{"compound": "Ba₂O₆SnY", "space_group": "Fm3̄m", "system": "C_O, 16.7% C substitution", "method": "DFT (PBEsol)", "lattice constant a [Å]": 8.614, "mean distance from the doped site to its 2 nearest neighbours [Å]": 2.335, "change in volume per atom [%]": 4.030}
{"compound": "Ca₂GeP₂", "space_group": "Cmc2₁", "method": "r2SCAN meta-GGA", "lattice constant a [Å]": 3.815, "lattice constant b [Å]": 19.00, "lattice constant c [Å]": 6.204, "density [g/cm³]": 3.171, "mean distance to the nearest neighbour [Å]": 2.592, "shortest distance between two atoms [Å]": 2.357}
{"compound": "In2Ga2Al3P7", "space_group": "R3m", "method": "r2SCAN meta-GGA", "lattice constant a [Å]": 3.951, "lattice constant c [Å]": 68.03}
{"compound": "Co₅Pd", "space_group": "P3̄m1", "method": "DFT (PBEsol)", "lattice constant a [Å]": 2.529, "lattice constant c [Å]": 24.31}
{"compound": "AlPt₃", "space_group": "P4/mbm", "system": "Au_Pt (site 2 of 3), sublattice concentration 1/24", "method": "r2SCAN meta-GGA", "lattice constant a [Å]": 5.477, "lattice constant c [Å]": 7.903, "mean distance from the doped site to its 13 nearest neighbours [Å]": 2.849, "change in volume per atom [%]": 0.453}
{"compound": "As₂CoRuSr", "space_group": "I4̄m2", "system": "K_Sr, sublattice concentration 1/5", "method": "r2SCAN meta-GGA", "lattice constant a [Å]": 3.955, "lattice constant c [Å]": 12.32, "mean distance from the doped site to its 16 nearest neighbours [Å]": 3.496, "change in volume per atom [%]": 1.051}
{"compound": "Ag₃Au₂La₄", "space_group": "P3̄m1", "method": "r2SCAN meta-GGA", "lattice constant a [Å]": 5.156, "lattice constant c [Å]": 10.10, "density [g/cm³]": 9.095, "mean distance to the nearest neighbour [Å]": 3.068, "shortest distance between two atoms [Å]": 2.983}
{"compound": "Al4N2PAs", "space_group": "R3m", "system": "Ge substituting for Al (site 4 of 4), 1 in 16", "method": "r2SCAN meta-GGA", "lattice constant a [Å]": 3.520, "lattice constant c [Å]": 35.15, "mean distance from the doped site to its 3 nearest neighbours [Å]": 2.311, "change in volume per atom [%]": 1.726}
{"compound": "F₂OPt", "system": "two-dimensional crystal", "method": "HSE06 hybrid DFT", "lattice constant a [Å]": 4.906, "lattice constant b [Å]": 4.955, "height between the outermost atoms [Å]": 5.699}
{"compound": "Ga2Te5", "space_group": "Cmc21", "method": "HSE06+D3", "lattice constant a [Å]": 4.149, "lattice constant b [Å]": 16.18, "lattice constant c [Å]": 13.63, "density [g/cm³]": 5.641, "mean distance to the nearest neighbour [Å]": 2.659, "mean spacing of the layers [Å]": 6.817, "measured": "Ga2Te5 (tetragonal, I4/m): density 5.85 g/cm³ (single crystal, directly measured density)"}
{"compound": "Ge₅Ni₂Pt₃Ti₅", "space_group": "C2", "system": "Ga_Ge (site 1 of 3), sublattice concentration 1/10", "method": "r2SCAN meta-GGA", "lattice constant a [Å]": 12.99, "lattice constant b [Å]": 5.830, "lattice constant c [Å]": 9.188, "mean distance from the doped site to its 10 nearest neighbours [Å]": 2.749, "change in volume per atom [%]": 0.208}
{"compound": "SrCaZnPAs", "space_group": "Cmc21", "method": "r2SCAN meta-GGA", "lattice constant a [Å]": 4.222, "lattice constant b [Å]": 16.57, "lattice constant c [Å]": 6.878}
{"compound": "S₇SeSn₂Zr₂", "space_group": "Pm", "method": "HSE06+D3", "lattice constant a [Å]": 6.100, "lattice constant b [Å]": 7.319, "lattice constant c [Å]": 6.440, "density [g/cm³]": 4.179, "mean distance to the nearest neighbour [Å]": 2.548, "β of the conventional cell [°]": 91.74}
{"compound": "CoS2O6F2", "space_group": "P-3", "method": "r2SCAN+rVV10", "lattice constant a [Å]": 4.943, "density [g/cm³]": 3.030, "mean distance to the nearest neighbour [Å]": 1.524}
{"compound": "Zr4N3", "space_group": "P-1", "system": "C substituting for N (site 1 of 2), 1 in 12", "method": "r2SCAN meta-GGA", "lattice constant a [Å]": 3.268, "lattice constant b [Å]": 5.625, "lattice constant c [Å]": 5.652, "mean distance from the doped site to its 6 nearest neighbours [Å]": 2.299, "change in volume per atom [%]": 0.695}
{"compound": "Mg₂Se₂Te₃Zn₃", "space_group": "Cm", "system": "In_Zn (site 1 of 3), sublattice concentration 1/9", "method": "r2SCAN meta-GGA", "lattice constant a [Å]": 7.460, "lattice constant b [Å]": 4.304, "lattice constant c [Å]": 17.94, "mean distance from the doped site to its 4 nearest neighbours [Å]": 2.918, "change in volume per atom [%]": 2.569}
{"compound": "Al₂CaLaSi₂", "space_group": "C2/m", "method": "r2SCAN meta-GGA", "lattice constant a [Å]": 7.273, "lattice constant b [Å]": 4.199, "lattice constant c [Å]": 8.951, "density [g/cm³]": 3.513, "mean distance to the nearest neighbour [Å]": 2.704, "mean distance from La to its 12 nearest neighbours [Å]": 3.335}
{"compound": "Al₄Ga₃Sr", "space_group": "P4/mmm", "system": "Sn_Al, sublattice concentration 1/16", "method": "r2SCAN meta-GGA", "lattice constant a [Å]": 4.565, "lattice constant c [Å]": 7.899, "mean distance from the doped site to its 5 nearest neighbours [Å]": 2.761, "change in volume per atom [%]": 2.095}
{"compound": "Ag₂Al₅Ni", "space_group": "R3m", "method": "DFT (PBEsol)", "lattice constant a [Å]": 2.841, "lattice constant c [Å]": 52.77, "density [g/cm³]": 5.529, "mean distance to the nearest neighbour [Å]": 2.682, "shortest distance between two atoms [Å]": 2.395}
{"compound": "Cl₆LaNa₃", "space_group": "R3̄", "method": "r2SCAN meta-GGA", "lattice constant a [Å]": 7.005, "lattice constant c [Å]": 19.98}
{"compound": "diindium selenide", "space_group": "P3̄m1", "method": "r2SCAN meta-GGA", "lattice constant a [Å]": 4.152, "lattice constant c [Å]": 5.536, "density [g/cm³]": 6.201, "mean distance to the nearest neighbour [Å]": 2.949, "shortest distance between two atoms [Å]": 2.949, "measured": "In2Se (phase not stated): density 6.17 g/cm³"}
{"compound": "ilmenite cadmium metastannate", "space_group": "R3̄", "system": "Ag_Sn, 25% Ag substitution", "method": "r2SCAN meta-GGA", "lattice constant a [Å]": 5.460, "lattice constant c [Å]": 15.01, "mean distance from the doped site to its 6 nearest neighbours [Å]": 2.110, "change in volume per atom [%]": -0.142}
{"compound": "Al₉Ca₂La", "space_group": "R3̄m", "system": "Ba_La, sublattice concentration 1/4", "method": "r2SCAN meta-GGA", "lattice constant a [Å]": 5.687, "lattice constant c [Å]": 26.63, "mean distance from the doped site to its 20 nearest neighbours [Å]": 3.554, "change in volume per atom [%]": 1.086}
{"compound": "Pt5Pd3", "space_group": "P4/mmm", "method": "r2SCAN meta-GGA", "lattice constant a [Å]": 2.776, "lattice constant c [Å]": 15.68}
{"compound": "Cs2LiSb", "space_group": "Cmcm", "system": "P substituting for Sb, 1 in 8", "method": "r2SCAN meta-GGA", "lattice constant a [Å]": 11.67, "lattice constant b [Å]": 8.715, "lattice constant c [Å]": 6.747, "mean distance from the doped site to its 2 nearest neighbours [Å]": 2.422, "change in volume per atom [%]": -2.485}
{"compound": "ZrSe3", "space_group": "P21/m", "method": "r2SCAN+D3(BJ)", "lattice constant a [Å]": 5.430, "lattice constant b [Å]": 3.759, "lattice constant c [Å]": 9.484, "measured": "a = 5.415, b = 3.753 Å (monoclinic quasi-1D ZrSe3, 300 K, powder XRD, on the paper's own axes)"}
{"compound": "Hf₂NbO₈Ti", "space_group": "Pmm2", "system": "Ta_Hf (site 2 of 2), sublattice concentration 1/4", "method": "DFT (PBEsol)", "lattice constant a [Å]": 3.898, "lattice constant b [Å]": 3.986, "lattice constant c [Å]": 9.742, "mean distance from the doped site to its 6 nearest neighbours [Å]": 1.993, "change in volume per atom [%]": -1.448}
{"compound": "Co₂Fe₇", "space_group": "P3̄m1", "system": "Al_Fe (next to 4 Co and 4 Fe), sublattice concentration 1/28", "method": "r2SCAN meta-GGA", "lattice constant a [Å]": 4.020, "lattice constant c [Å]": 7.411, "mean distance from the doped site to its 8 nearest neighbours [Å]": 2.499, "change in volume per atom [%]": 0.233}
{"compound": "Y2RhNi3Ga4", "space_group": "C222", "method": "r2SCAN meta-GGA", "lattice constant a [Å]": 5.760, "lattice constant b [Å]": 5.761, "lattice constant c [Å]": 9.846}
{"compound": "M'-gadolinium orthotantalate", "system": "Ti_Ta, sublattice concentration 1/4", "method": "DFT (PBEsol)", "lattice constant a [Å]": 5.116, "lattice constant b [Å]": 5.442, "lattice constant c [Å]": 5.335, "mean distance from the doped site to its 6 nearest neighbours [Å]": 2.012, "change in volume per atom [%]": -1.145}
{"compound": "IrSrTa", "space_group": "P4/nmm", "method": "r2SCAN meta-GGA", "lattice constant a [Å]": 4.522, "lattice constant c [Å]": 7.542}
{"compound": "In₂PdSr₂", "space_group": "C2/m", "method": "r2SCAN meta-GGA", "lattice constant a [Å]": 11.95, "lattice constant b [Å]": 4.518, "lattice constant c [Å]": 12.08, "density [g/cm³]": 5.698, "mean distance to the nearest neighbour [Å]": 2.998, "β of the conventional cell [°]": 113.9}